GaInLi2P4Zn2 in Pmm2 / HSE06 / theoretical smallest direct band-gap energy Eg,dir: 1.75 eV / crystal density: 4.04 g/cm^3 / formation energy with respect to competing phases: 39 meV per atom
Al2MnSb2Te in P3m1 / HSE06 / theoretical smallest direct band-gap energy Eg,dir: 1.97 eV
BiKO6TiV in Pma2 / HSE06 / theoretical smallest direct band-gap energy Eg,dir: 3.36 eV
Cs2O6SbV in Pnma / HSE06 / theoretical smallest direct band-gap energy Eg,dir: 4.44 eV
CsInO2 in Pbca / HSE06 / theoretical smallest direct band-gap energy Eg,dir: 3.50 eV
Mg2AlTaO6 in R3 / HSE06 / theoretical smallest direct band-gap energy Eg,dir: 6.42 eV / crystal density: 5.84 g/cm^3 / formation energy with respect to competing phases: 49 meV per atom
RaBa2SrCe3ThAs8 in C2/m / HSE06 / theoretical smallest direct band-gap energy Eg,dir: 0.89 eV
monoclinic HfMo2O8 in C2/c / HSE06 / theoretical smallest direct band-gap energy Eg,dir: 4.55 eV / theoretical band gap with SOC: 4.44 eV / crystal density: 5.79 g/cm^3 / formation energy with respect to competing phases: 44 meV per atom
LaN6W2Y in Pc / r2SCANh / theoretical smallest direct band-gap energy Eg,dir: 1.95 eV / crystal density: 9.04 g/cm^3
Mn3O8Ta2 in I4_1/a / r2SCAN+U / theoretical smallest direct band-gap energy Eg,dir: 2.93 eV
IrS3Sc in R-3 / HSE06 / theoretical smallest direct band-gap energy Eg,dir: 1.77 eV / theoretical band gap with SOC: 1.61 eV
CrCuS2 in P6_3mc / HSE06 / theoretical smallest direct band-gap energy Eg,dir: 2.03 eV; vs measured: CrCuS2 (R3m): smallest direct gap 1.21 eV (nanostructure, UV-vis-NIR absorption)
Mg2N3Sb in Imm2 / HSE06 / theoretical smallest direct band-gap energy Eg,dir: 2.16 eV / theoretical band gap with SOC: 2.04 eV
BrCa2NaPbSe3 in Pmmm / r2SCAN / theoretical smallest direct band-gap energy Eg,dir: 0.66 eV
BaNSbSr2 in P6_3/mmc / r2SCAN / theoretical smallest direct band-gap energy Eg,dir: 1.05 eV
orthorhombic inverse perovskite Ca3GeO in Pnma / HSE06 / theoretical smallest direct band-gap energy Eg,dir: 0.68 eV / theoretical band gap with SOC: 0.63 eV; vs measured: Ca3GeO (Imma): band gap 0.8 eV (powder, diffuse reflectance)
AgCu2Se4Ta in P-42m / HSE06 / theoretical smallest direct band-gap energy Eg,dir: 3.00 eV
Be15O16Zn in P3m1 / HSE06 / theoretical smallest direct band-gap energy Eg,dir: 3.69 eV
BaS4SbY in Pnma / HSEsol / theoretical smallest direct band-gap energy Eg,dir: 2.26 eV / theoretical band gap with SOC: 2.06 eV / crystal density: 4.45 g/cm^3 / formation energy with respect to competing phases: 38 meV per atom
Pt2Hf3O10 in C2/m / r2SCAN0 / theoretical smallest direct band-gap energy Eg,dir: 4.25 eV / crystal density: 9.96 g/cm^3 / formation energy with respect to competing phases: 61 meV per atom
half-Heusler NiSnTi / HSE06 / theoretical smallest direct band-gap energy Eg,dir: 1.60 eV / crystal density: 7.35 g/cm^3 / formation energy with respect to competing phases: -113 meV per atom; vs measured: density 7.14 g/cm³ (AgAsMg type, powder, X-ray density)
Cu2O8Sr5 in P4/mnc / r2SCANh / theoretical smallest direct band-gap energy Eg,dir: 2.56 eV / crystal density: 4.48 g/cm^3 / formation energy with respect to competing phases: 210 meV per atom
cubic HfO3Sr / PBE0 / theoretical smallest direct band-gap energy Eg,dir: 6.39 eV / theoretical band gap with SOC: 6.04 eV / crystal density: 7.46 g/cm^3 / formation energy with respect to competing phases: 40 meV per atom; vs measured: band gap 6.1 eV (cubic perovskite); HfO3Sr (Pnma): band gap 6.1 eV (film, spectroscopic ellipsometry); HfO3Sr (orthorhombic perovskite, Pnma): density 7.6 g/cm³
Cs2PbSi in I4_1/a / HSE06 / theoretical smallest direct band-gap energy Eg,dir: 1.28 eV / theoretical band gap with SOC: 1.13 eV / crystal density: 4.78 g/cm^3 / formation energy with respect to competing phases: 15 meV per atom